Simulation summary

1. ordered Mg₀.₅Hg₀.₅Se (Pmn2₁, no. 31), temperature: 300: Boltzmann equation in PET-MAD, on a structure that the potential relaxed and DFT didn't off-diagonal fraction κOD/κL at room temperature (phonon Boltzmann transport, MLFF) 7.00 %, proportion of heat-carrying phonon scattering due to 4-phonon interactions at room temperature (Peierls-Boltzmann equation, machine-learning force field) 27.0 %, MLIP-BTE mean free path Λ50 at 50% thermal conductivity accumulation at room temperature 42.0 nm, κph(300 K) along a from Boltzmann transport with a machine-learned force field 1.74 W m-1 K-1, MLIP-based phonon thermal conductivity in the b direction at room temperature from Boltzmann transport theory 0.86 W m-1 K-1, phonon thermal conductivity along the c axis at room temperature from the BTE with an ML potential 1.24 W m-1 K-1
2. Sr₂GaGeN (P2₁/m, no. 11), temperature: 300: Boltzmann equation in PET-MAD, on a structure that the potential relaxed and DFT didn't off-diagonal fraction κOD/κL at room temperature (phonon Boltzmann transport, MLFF) 3.22 %, proportion of heat-carrying phonon scattering due to 4-phonon interactions at room temperature (Peierls-Boltzmann equation, machine-learning force field) 8.8 %, MLIP-BTE mean free path Λ50 at 50% thermal conductivity accumulation at room temperature 26.7 nm, κph(300 K) along a from Boltzmann transport with a machine-learned force field 3.07 W m-1 K-1, MLIP-based phonon thermal conductivity in the b direction at room temperature from Boltzmann transport theory 5.26 W m-1 K-1, phonon thermal conductivity along the c axis at room temperature from the BTE with an ML potential 2.21 W m-1 K-1
3. yttrium oxide (Ia3̄, no. 206), temperature: 300: Boltzmann equation in PET-OMat, on a structure that the potential relaxed and DFT didn't off-diagonal fraction κOD/κL at room temperature (phonon Boltzmann transport, MLFF) 9.00 %, proportion of heat-carrying phonon scattering due to 4-phonon interactions at room temperature (Peierls-Boltzmann equation, machine-learning force field) 3.0 %, MLIP-BTE mean free path Λ50 at 50% thermal conductivity accumulation at room temperature 111.6 nm, κph(300 K) along a from Boltzmann transport with a machine-learned force field 11.23 W m-1 K-1, MLIP-based phonon thermal conductivity in the b direction at room temperature from Boltzmann transport theory 11.23 W m-1 K-1, phonon thermal conductivity along the c axis at room temperature from the BTE with an ML potential 11.23 W m-1 K-1; vs measured: thermal conductivity 12.8 W/(m K) (295 K), thermal conductivity 13 W/(m K) (ceramic, 298 K, laser flash)
4. In₂AlSb₃ (I4̄m2, no. 119), temperature: 300: Boltzmann equation in PET-MAD, on a structure that the potential relaxed and DFT didn't off-diagonal fraction κOD/κL at room temperature (phonon Boltzmann transport, MLFF) 0.44 %, proportion of heat-carrying phonon scattering due to 4-phonon interactions at room temperature (Peierls-Boltzmann equation, machine-learning force field) 20.6 %, MLIP-BTE mean free path Λ50 at 50% thermal conductivity accumulation at room temperature 289.5 nm, κph(300 K) along a from Boltzmann transport with a machine-learned force field 12.26 W m-1 K-1, MLIP-based phonon thermal conductivity in the b direction at room temperature from Boltzmann transport theory 12.26 W m-1 K-1, phonon thermal conductivity along the c axis at room temperature from the BTE with an ML potential 8.66 W m-1 K-1
5. Sr₄N₂Se (Pnma, no. 62), temperature: 300, grain: 20: Boltzmann equation in PET-MAD, on a structure that the potential relaxed and DFT didn't off-diagonal fraction κOD/κL at room temperature (phonon Boltzmann transport, MLFF) 19.50 %, proportion of heat-carrying phonon scattering due to 4-phonon interactions at room temperature (Peierls-Boltzmann equation, machine-learning force field) 9.7 %, MLIP-BTE mean free path Λ50 at 50% thermal conductivity accumulation at room temperature 8.3 nm, κph(300 K) along a from Boltzmann transport with a machine-learned force field 1.35 W m-1 K-1, MLIP-based phonon thermal conductivity in the b direction at room temperature from Boltzmann transport theory 3.00 W m-1 K-1, phonon thermal conductivity along the c axis at room temperature from the BTE with an ML potential 1.26 W m-1 K-1
6. strontium zinc oxide (Pnma, no. 62), temperature: 300: Boltzmann equation in PET-MAD, on a structure that the potential relaxed and DFT didn't off-diagonal fraction κOD/κL at room temperature (phonon Boltzmann transport, MLFF) 6.47 %, proportion of heat-carrying phonon scattering due to 4-phonon interactions at room temperature (Peierls-Boltzmann equation, machine-learning force field) 5.3 %, MLIP-BTE mean free path Λ50 at 50% thermal conductivity accumulation at room temperature 20.4 nm, κph(300 K) along a from Boltzmann transport with a machine-learned force field 5.25 W m-1 K-1, MLIP-based phonon thermal conductivity in the b direction at room temperature from Boltzmann transport theory 6.80 W m-1 K-1, phonon thermal conductivity along the c axis at room temperature from the BTE with an ML potential 3.51 W m-1 K-1
7. Ga₄SnSb₂Te (I4̄2m, no. 121), temperature: 300: Boltzmann equation in PET-MAD, on a structure that the potential relaxed and DFT didn't off-diagonal fraction κOD/κL at room temperature (phonon Boltzmann transport, MLFF) 0.83 %, proportion of heat-carrying phonon scattering due to 4-phonon interactions at room temperature (Peierls-Boltzmann equation, machine-learning force field) 10.4 %, MLIP-BTE mean free path Λ50 at 50% thermal conductivity accumulation at room temperature 149.0 nm, κph(300 K) along a from Boltzmann transport with a machine-learned force field 14.55 W m-1 K-1, MLIP-based phonon thermal conductivity in the b direction at room temperature from Boltzmann transport theory 14.55 W m-1 K-1, phonon thermal conductivity along the c axis at room temperature from the BTE with an ML potential 13.30 W m-1 K-1
8. pyrochlore lutetium stannate, temperature: 300: Boltzmann equation in PET-MAD, on a structure that the potential relaxed and DFT didn't off-diagonal fraction κOD/κL at room temperature (phonon Boltzmann transport, MLFF) 16.72 %, proportion of heat-carrying phonon scattering due to 4-phonon interactions at room temperature (Peierls-Boltzmann equation, machine-learning force field) 14.8 %, MLIP-BTE mean free path Λ50 at 50% thermal conductivity accumulation at room temperature 20.9 nm, κph(300 K) along a from Boltzmann transport with a machine-learned force field 3.25 W m-1 K-1, MLIP-based phonon thermal conductivity in the b direction at room temperature from Boltzmann transport theory 3.25 W m-1 K-1, phonon thermal conductivity along the c axis at room temperature from the BTE with an ML potential 3.25 W m-1 K-1
9. ZnSO₃ (Pnma, no. 62), temperature: 300: Boltzmann equation in PET-MAD, on a structure that the potential relaxed and DFT didn't off-diagonal fraction κOD/κL at room temperature (phonon Boltzmann transport, MLFF) 27.24 %, proportion of heat-carrying phonon scattering due to 4-phonon interactions at room temperature (Peierls-Boltzmann equation, machine-learning force field) 15.9 %, MLIP-BTE mean free path Λ50 at 50% thermal conductivity accumulation at room temperature 4.1 nm, κph(300 K) along a from Boltzmann transport with a machine-learned force field 1.30 W m-1 K-1, MLIP-based phonon thermal conductivity in the b direction at room temperature from Boltzmann transport theory 1.71 W m-1 K-1, phonon thermal conductivity along the c axis at room temperature from the BTE with an ML potential 1.29 W m-1 K-1
10. ZnGa2Te4 (I-4), temperature: 300: Boltzmann equation in PET-MAD, on a structure that the potential relaxed and DFT didn't off-diagonal fraction κOD/κL at room temperature (phonon Boltzmann transport, MLFF) 0.67 %, proportion of heat-carrying phonon scattering due to 4-phonon interactions at room temperature (Peierls-Boltzmann equation, machine-learning force field) 7.3 %, MLIP-BTE mean free path Λ50 at 50% thermal conductivity accumulation at room temperature 100.5 nm, κph(300 K) along a from Boltzmann transport with a machine-learned force field 5.79 W m-1 K-1, MLIP-based phonon thermal conductivity in the b direction at room temperature from Boltzmann transport theory 5.79 W m-1 K-1, phonon thermal conductivity along the c axis at room temperature from the BTE with an ML potential 6.78 W m-1 K-1
11. ScGaO₃ (C2/m, no. 12), temperature: 300: Boltzmann equation in PET-MAD, on a structure that the potential relaxed and DFT didn't off-diagonal fraction κOD/κL at room temperature (phonon Boltzmann transport, MLFF) 1.59 %, proportion of heat-carrying phonon scattering due to 4-phonon interactions at room temperature (Peierls-Boltzmann equation, machine-learning force field) 4.3 %, MLIP-BTE mean free path Λ50 at 50% thermal conductivity accumulation at room temperature 51.3 nm, κph(300 K) along a from Boltzmann transport with a machine-learned force field 13.36 W m-1 K-1, MLIP-based phonon thermal conductivity in the b direction at room temperature from Boltzmann transport theory 28.75 W m-1 K-1, phonon thermal conductivity along the c axis at room temperature from the BTE with an ML potential 16.33 W m-1 K-1
12. magnesium silicide (Fm3̄m, no. 225), temperature: 300: Boltzmann equation in PET-MAD, on a structure that the potential relaxed and DFT didn't off-diagonal fraction κOD/κL at room temperature (phonon Boltzmann transport, MLFF) 1.00 %, proportion of heat-carrying phonon scattering due to 4-phonon interactions at room temperature (Peierls-Boltzmann equation, machine-learning force field) 7.0 %, MLIP-BTE mean free path Λ50 at 50% thermal conductivity accumulation at room temperature 25.8 nm, κph(300 K) along a from Boltzmann transport with a machine-learned force field 11.71 W m-1 K-1, MLIP-based phonon thermal conductivity in the b direction at room temperature from Boltzmann transport theory 11.71 W m-1 K-1, phonon thermal conductivity along the c axis at room temperature from the BTE with an ML potential 11.71 W m-1 K-1; vs measured: thermal conductivity 8.75 W/(m K) (300 K, total thermal conductivity), thermal conductivity 7.91 W/(m K)
13. copper indium diselenide (P4̄m2, no. 115), temperature: 300: Boltzmann equation in PET-MAD, on a structure that the potential relaxed and DFT didn't off-diagonal fraction κOD/κL at room temperature (phonon Boltzmann transport, MLFF) 1.19 %, proportion of heat-carrying phonon scattering due to 4-phonon interactions at room temperature (Peierls-Boltzmann equation, machine-learning force field) 21.7 %, MLIP-BTE mean free path Λ50 at 50% thermal conductivity accumulation at room temperature 167.9 nm, κph(300 K) along a from Boltzmann transport with a machine-learned force field 7.50 W m-1 K-1, MLIP-based phonon thermal conductivity in the b direction at room temperature from Boltzmann transport theory 7.50 W m-1 K-1, phonon thermal conductivity along the c axis at room temperature from the BTE with an ML potential 6.24 W m-1 K-1; vs measured: CuInSe2 (I-42d): thermal conductivity 3.7 W/(m K) (298 K); CuInSe2 (chalcopyrite, I-42d): thermal conductivity 3.7 W/(m K) (300 K)
14. LiCu₂AsS₄ (I4̄2m, no. 121), temperature: 300: Boltzmann equation in PET-MAD, on a structure that the potential relaxed and DFT didn't off-diagonal fraction κOD/κL at room temperature (phonon Boltzmann transport, MLFF) 2.53 %, proportion of heat-carrying phonon scattering due to 4-phonon interactions at room temperature (Peierls-Boltzmann equation, machine-learning force field) 16.0 %, MLIP-BTE mean free path Λ50 at 50% thermal conductivity accumulation at room temperature 117.0 nm, κph(300 K) along a from Boltzmann transport with a machine-learned force field 5.73 W m-1 K-1, MLIP-based phonon thermal conductivity in the b direction at room temperature from Boltzmann transport theory 5.73 W m-1 K-1, phonon thermal conductivity along the c axis at room temperature from the BTE with an ML potential 6.54 W m-1 K-1
15. Ag2Al2TeS3 (C2), temperature: 300: Boltzmann equation in PET-MAD, on a structure that the potential relaxed and DFT didn't off-diagonal fraction κOD/κL at room temperature (phonon Boltzmann transport, MLFF) 15.00 %, proportion of heat-carrying phonon scattering due to 4-phonon interactions at room temperature (Peierls-Boltzmann equation, machine-learning force field) 22.6 %, MLIP-BTE mean free path Λ50 at 50% thermal conductivity accumulation at room temperature 9.4 nm, κph(300 K) along a from Boltzmann transport with a machine-learned force field 1.00 W m-1 K-1, MLIP-based phonon thermal conductivity in the b direction at room temperature from Boltzmann transport theory 0.78 W m-1 K-1, phonon thermal conductivity along the c axis at room temperature from the BTE with an ML potential 0.88 W m-1 K-1
16. HgGa4P4Se (R3m), temperature: 300: Boltzmann equation in PET-MAD, on a structure that the potential relaxed and DFT didn't off-diagonal fraction κOD/κL at room temperature (phonon Boltzmann transport, MLFF) 1.49 %, proportion of heat-carrying phonon scattering due to 4-phonon interactions at room temperature (Peierls-Boltzmann equation, machine-learning force field) 13.2 %, MLIP-BTE mean free path Λ50 at 50% thermal conductivity accumulation at room temperature 32.2 nm, κph(300 K) along a from Boltzmann transport with a machine-learned force field 7.99 W m-1 K-1, MLIP-based phonon thermal conductivity in the b direction at room temperature from Boltzmann transport theory 7.99 W m-1 K-1, phonon thermal conductivity along the c axis at room temperature from the BTE with an ML potential 2.76 W m-1 K-1
17. AgGa₂AsSe₂ (I4̄m2, no. 119), temperature: 300: Boltzmann equation in PET-MAD, on a structure that the potential relaxed and DFT didn't off-diagonal fraction κOD/κL at room temperature (phonon Boltzmann transport, MLFF) 4.55 %, proportion of heat-carrying phonon scattering due to 4-phonon interactions at room temperature (Peierls-Boltzmann equation, machine-learning force field) 24.1 %, MLIP-BTE mean free path Λ50 at 50% thermal conductivity accumulation at room temperature 13.7 nm, κph(300 K) along a from Boltzmann transport with a machine-learned force field 2.60 W m-1 K-1, MLIP-based phonon thermal conductivity in the b direction at room temperature from Boltzmann transport theory 2.60 W m-1 K-1, phonon thermal conductivity along the c axis at room temperature from the BTE with an ML potential 1.16 W m-1 K-1
18. Ga₃SiCN₃ (Pmn2₁, no. 31), temperature: 300: Boltzmann equation in PET-MAD, on a structure that the potential relaxed and DFT didn't off-diagonal fraction κOD/κL at room temperature (phonon Boltzmann transport, MLFF) 0.26 %, proportion of heat-carrying phonon scattering due to 4-phonon interactions at room temperature (Peierls-Boltzmann equation, machine-learning force field) 3.1 %, MLIP-BTE mean free path Λ50 at 50% thermal conductivity accumulation at room temperature 481.7 nm, κph(300 K) along a from Boltzmann transport with a machine-learned force field 139.05 W m-1 K-1, MLIP-based phonon thermal conductivity in the b direction at room temperature from Boltzmann transport theory 90.25 W m-1 K-1, phonon thermal conductivity along the c axis at room temperature from the BTE with an ML potential 107.06 W m-1 K-1
19. gallium nitride (P6₃mc, no. 186), temperature: 300, grain: 20: Boltzmann equation in PET-MAD, on a structure that the potential relaxed and DFT didn't off-diagonal fraction κOD/κL at room temperature (phonon Boltzmann transport, MLFF) 0.07 %, proportion of heat-carrying phonon scattering due to 4-phonon interactions at room temperature (Peierls-Boltzmann equation, machine-learning force field) 6.6 %, MLIP-BTE mean free path Λ50 at 50% thermal conductivity accumulation at room temperature 324.6 nm, κph(300 K) along a from Boltzmann transport with a machine-learned force field 213.18 W m-1 K-1, MLIP-based phonon thermal conductivity in the b direction at room temperature from Boltzmann transport theory 213.18 W m-1 K-1, phonon thermal conductivity along the c axis at room temperature from the BTE with an ML potential 213.10 W m-1 K-1; vs measured: GaN (wurtzite, P63mc): thermal conductivity 215 W/(m K) (in the basal plane, low defect density, natural isotopes), thermal conductivity 225 W/(m K) (along c, low defect density, natural isotopes)
20. cadmium tetraphosphide (P2₁/c, no. 14), temperature: 300: Boltzmann equation in PET-MAD, on a structure that the potential relaxed and DFT didn't off-diagonal fraction κOD/κL at room temperature (phonon Boltzmann transport, MLFF) 10.72 %, proportion of heat-carrying phonon scattering due to 4-phonon interactions at room temperature (Peierls-Boltzmann equation, machine-learning force field) 14.9 %, MLIP-BTE mean free path Λ50 at 50% thermal conductivity accumulation at room temperature 3.1 nm, κph(300 K) along a from Boltzmann transport with a machine-learned force field 0.91 W m-1 K-1, MLIP-based phonon thermal conductivity in the b direction at room temperature from Boltzmann transport theory 1.49 W m-1 K-1, phonon thermal conductivity along the c axis at room temperature from the BTE with an ML potential 1.25 W m-1 K-1
21. Bi₄MgO₉ (P2/c, no. 13), temperature: 300: Boltzmann equation in PET-MAD, on a structure that the potential relaxed and DFT didn't off-diagonal fraction κOD/κL at room temperature (phonon Boltzmann transport, MLFF) 46.05 %, proportion of heat-carrying phonon scattering due to 4-phonon interactions at room temperature (Peierls-Boltzmann equation, machine-learning force field) 18.1 %, MLIP-BTE mean free path Λ50 at 50% thermal conductivity accumulation at room temperature 2.5 nm, κph(300 K) along a from Boltzmann transport with a machine-learned force field 0.92 W m-1 K-1, MLIP-based phonon thermal conductivity in the b direction at room temperature from Boltzmann transport theory 1.25 W m-1 K-1, phonon thermal conductivity along the c axis at room temperature from the BTE with an ML potential 1.13 W m-1 K-1
22. Sr₂RuH₆ (Fm3̄m, no. 225), temperature: 300: Boltzmann equation in PET-MAD, on a structure that the potential relaxed and DFT didn't off-diagonal fraction κOD/κL at room temperature (phonon Boltzmann transport, MLFF) 1.40 %, proportion of heat-carrying phonon scattering due to 4-phonon interactions at room temperature (Peierls-Boltzmann equation, machine-learning force field) 15.0 %, MLIP-BTE mean free path Λ50 at 50% thermal conductivity accumulation at room temperature 73.3 nm, κph(300 K) along a from Boltzmann transport with a machine-learned force field 16.77 W m-1 K-1, MLIP-based phonon thermal conductivity in the b direction at room temperature from Boltzmann transport theory 16.77 W m-1 K-1, phonon thermal conductivity along the c axis at room temperature from the BTE with an ML potential 16.77 W m-1 K-1
23. cadmium ferrite (Fd3̄m, no. 227), temperature: 300: Boltzmann equation in PET-OMat, on a structure that the potential relaxed and DFT didn't off-diagonal fraction κOD/κL at room temperature (phonon Boltzmann transport, MLFF) 6.29 %, proportion of heat-carrying phonon scattering due to 4-phonon interactions at room temperature (Peierls-Boltzmann equation, machine-learning force field) 4.3 %, MLIP-BTE mean free path Λ50 at 50% thermal conductivity accumulation at room temperature 60.3 nm, κph(300 K) along a from Boltzmann transport with a machine-learned force field 9.48 W m-1 K-1, MLIP-based phonon thermal conductivity in the b direction at room temperature from Boltzmann transport theory 9.48 W m-1 K-1, phonon thermal conductivity along the c axis at room temperature from the BTE with an ML potential 9.48 W m-1 K-1
24. iron diselenide (Pa3̄, no. 205), temperature: 300: Boltzmann equation in PET-MAD, on a structure that the potential relaxed and DFT didn't off-diagonal fraction κOD/κL at room temperature (phonon Boltzmann transport, MLFF) 2.00 %, proportion of heat-carrying phonon scattering due to 4-phonon interactions at room temperature (Peierls-Boltzmann equation, machine-learning force field) 5.0 %, MLIP-BTE mean free path Λ50 at 50% thermal conductivity accumulation at room temperature 41.0 nm, κph(300 K) along a from Boltzmann transport with a machine-learned force field 23.32 W m-1 K-1, MLIP-based phonon thermal conductivity in the b direction at room temperature from Boltzmann transport theory 23.32 W m-1 K-1, phonon thermal conductivity along the c axis at room temperature from the BTE with an ML potential 23.32 W m-1 K-1; vs measured: FeSe2 (Pnnm): thermal conductivity 7.96 W/(m K) (polycrystal, 99.7% dense, 300 K, less the electrons' part, laser flash)
25. BeCdGe₂As₄ (I4̄, no. 82), temperature: 300: Boltzmann equation in PET-MAD, on a structure that the potential relaxed and DFT didn't off-diagonal fraction κOD/κL at room temperature (phonon Boltzmann transport, MLFF) 0.34 %, proportion of heat-carrying phonon scattering due to 4-phonon interactions at room temperature (Peierls-Boltzmann equation, machine-learning force field) 9.5 %, MLIP-BTE mean free path Λ50 at 50% thermal conductivity accumulation at room temperature 224.7 nm, κph(300 K) along a from Boltzmann transport with a machine-learned force field 14.52 W m-1 K-1, MLIP-based phonon thermal conductivity in the b direction at room temperature from Boltzmann transport theory 14.52 W m-1 K-1, phonon thermal conductivity along the c axis at room temperature from the BTE with an ML potential 11.62 W m-1 K-1
26. ordered AgIn₀.₅Ga₀.₅O₂ (C2/m, no. 12), temperature: 300: Boltzmann equation in PET-MAD, on a structure that the potential relaxed and DFT didn't off-diagonal fraction κOD/κL at room temperature (phonon Boltzmann transport, MLFF) 2.00 %, proportion of heat-carrying phonon scattering due to 4-phonon interactions at room temperature (Peierls-Boltzmann equation, machine-learning force field) 15.0 %, MLIP-BTE mean free path Λ50 at 50% thermal conductivity accumulation at room temperature 70.7 nm, κph(300 K) along a from Boltzmann transport with a machine-learned force field 18.96 W m-1 K-1, MLIP-based phonon thermal conductivity in the b direction at room temperature from Boltzmann transport theory 9.42 W m-1 K-1, phonon thermal conductivity along the c axis at room temperature from the BTE with an ML potential 10.41 W m-1 K-1
27. stannite Cu2CdSiTe4 (I-42m), temperature: 300: Boltzmann equation in PET-MAD, on a structure that the potential relaxed and DFT didn't off-diagonal fraction κOD/κL at room temperature (phonon Boltzmann transport, MLFF) 1.54 %, proportion of heat-carrying phonon scattering due to 4-phonon interactions at room temperature (Peierls-Boltzmann equation, machine-learning force field) 16.4 %, MLIP-BTE mean free path Λ50 at 50% thermal conductivity accumulation at room temperature 124.4 nm, κph(300 K) along a from Boltzmann transport with a machine-learned force field 5.53 W m-1 K-1, MLIP-based phonon thermal conductivity in the b direction at room temperature from Boltzmann transport theory 5.53 W m-1 K-1, phonon thermal conductivity along the c axis at room temperature from the BTE with an ML potential 4.95 W m-1 K-1
28. CdGa2S4 (I-4), temperature: 300: Boltzmann equation in PET-MAD, on a structure that the potential relaxed and DFT didn't off-diagonal fraction κOD/κL at room temperature (phonon Boltzmann transport, MLFF) 0.85 %, proportion of heat-carrying phonon scattering due to 4-phonon interactions at room temperature (Peierls-Boltzmann equation, machine-learning force field) 10.1 %, MLIP-BTE mean free path Λ50 at 50% thermal conductivity accumulation at room temperature 126.9 nm, κph(300 K) along a from Boltzmann transport with a machine-learned force field 7.28 W m-1 K-1, MLIP-based phonon thermal conductivity in the b direction at room temperature from Boltzmann transport theory 7.28 W m-1 K-1, phonon thermal conductivity along the c axis at room temperature from the BTE with an ML potential 7.37 W m-1 K-1
29. LuMoO₄ (P1̄, no. 2), temperature: 300: Boltzmann equation in PET-MAD, on a structure that the potential relaxed and DFT didn't off-diagonal fraction κOD/κL at room temperature (phonon Boltzmann transport, MLFF) 2.94 %, proportion of heat-carrying phonon scattering due to 4-phonon interactions at room temperature (Peierls-Boltzmann equation, machine-learning force field) 3.4 %, MLIP-BTE mean free path Λ50 at 50% thermal conductivity accumulation at room temperature 39.1 nm, κph(300 K) along a from Boltzmann transport with a machine-learned force field 7.55 W m-1 K-1, MLIP-based phonon thermal conductivity in the b direction at room temperature from Boltzmann transport theory 7.87 W m-1 K-1, phonon thermal conductivity along the c axis at room temperature from the BTE with an ML potential 5.59 W m-1 K-1
30. tin dioxide (P4₂/mnm, no. 136), temperature: 300: Boltzmann equation in PET-MAD, on a structure that the potential relaxed and DFT didn't off-diagonal fraction κOD/κL at room temperature (phonon Boltzmann transport, MLFF) 0.00 %, proportion of heat-carrying phonon scattering due to 4-phonon interactions at room temperature (Peierls-Boltzmann equation, machine-learning force field) 4.0 %, MLIP-BTE mean free path Λ50 at 50% thermal conductivity accumulation at room temperature 67.4 nm, κph(300 K) along a from Boltzmann transport with a machine-learned force field 37.51 W m-1 K-1, MLIP-based phonon thermal conductivity in the b direction at room temperature from Boltzmann transport theory 37.51 W m-1 K-1, phonon thermal conductivity along the c axis at room temperature from the BTE with an ML potential 59.07 W m-1 K-1; vs measured: thermal conductivity 55 W/(m K) (rutile, in the basal plane), thermal conductivity 51.4 W/(m K) (tetragonal, single crystal, along c, 298 K, laser flash)
31. SrY₂S₄ (Pnma, no. 62), temperature: 300: Boltzmann equation in PET-MAD, on a structure that the potential relaxed and DFT didn't off-diagonal fraction κOD/κL at room temperature (phonon Boltzmann transport, MLFF) 9.57 %, proportion of heat-carrying phonon scattering due to 4-phonon interactions at room temperature (Peierls-Boltzmann equation, machine-learning force field) 7.4 %, MLIP-BTE mean free path Λ50 at 50% thermal conductivity accumulation at room temperature 24.3 nm, κph(300 K) along a from Boltzmann transport with a machine-learned force field 1.51 W m-1 K-1, MLIP-based phonon thermal conductivity in the b direction at room temperature from Boltzmann transport theory 4.37 W m-1 K-1, phonon thermal conductivity along the c axis at room temperature from the BTE with an ML potential 2.15 W m-1 K-1
32. scheelite strontium tungstate, temperature: 300: Boltzmann equation in PET-MAD, on a structure that the potential relaxed and DFT didn't off-diagonal fraction κOD/κL at room temperature (phonon Boltzmann transport, MLFF) 8.52 %, proportion of heat-carrying phonon scattering due to 4-phonon interactions at room temperature (Peierls-Boltzmann equation, machine-learning force field) 7.7 %, MLIP-BTE mean free path Λ50 at 50% thermal conductivity accumulation at room temperature 17.1 nm, κph(300 K) along a from Boltzmann transport with a machine-learned force field 3.20 W m-1 K-1, MLIP-based phonon thermal conductivity in the b direction at room temperature from Boltzmann transport theory 3.20 W m-1 K-1, phonon thermal conductivity along the c axis at room temperature from the BTE with an ML potential 2.71 W m-1 K-1; vs measured: thermal conductivity 3.133 W/(m K) (in the basal plane, 303.15 K, laser flash diffusivity with DSC specific heat), thermal conductivity 2.95 W/(m K) (along c, at 303 K, by the laser flash method, on a single crystal)